formula & symmetry & functional & cell volume per atom [Å³/atom] & measured \\
\hline
CaAg$_{4}$F$_{6}$ & P1 & r²SCAN & 14.4 & - \\
Ca$_{3}$Cu$_{6}$Ga$_{5}$ & Immm & r²SCAN & 16.9 & - \\
BaCu4S3 & Pnma & r²SCAN & 18.3 & volume = 18.03 Å³/atom (diffraction) \\
Li$_{3}$Mg$_{2}$NpS$_{6}$ & C2/m & r²SCAN & 18.4 & - \\
C$_{20}$H$_{24}$N$_{2}$O$_{6}$ & P-1 & r2SCAN+rVV10 & 8.5 & - \\
KY(TeO$_{3}$)$_{2}$ & Pnma & r²SCAN & 17.6 & volume = 17.39 Å³/atom (298 K, diffraction) \\
PdIrVS$_{4}$ & Imma & r²SCAN & 17.5 & - \\
CaEuPBr & R3m & r2SCAN+rVV10 & 27.6 & - \\
Tl2LaInCl6 & P21/c & r2SCAN+rVV10 & 31.8 & - \\
K$_{3}$Ac$_{3}$ZrS$_{8}$ & R-3m & r2SCAN+rVV10 & 30.9 & - \\
Y$_{2}$Ir$_{4}$InSi$_{3}$ & P-4m2 & r²SCAN & 17.5 & - \\
KCaDyCl$_{6}$ & P-31c & r2SCAN+rVV10 & 30.4 & - \\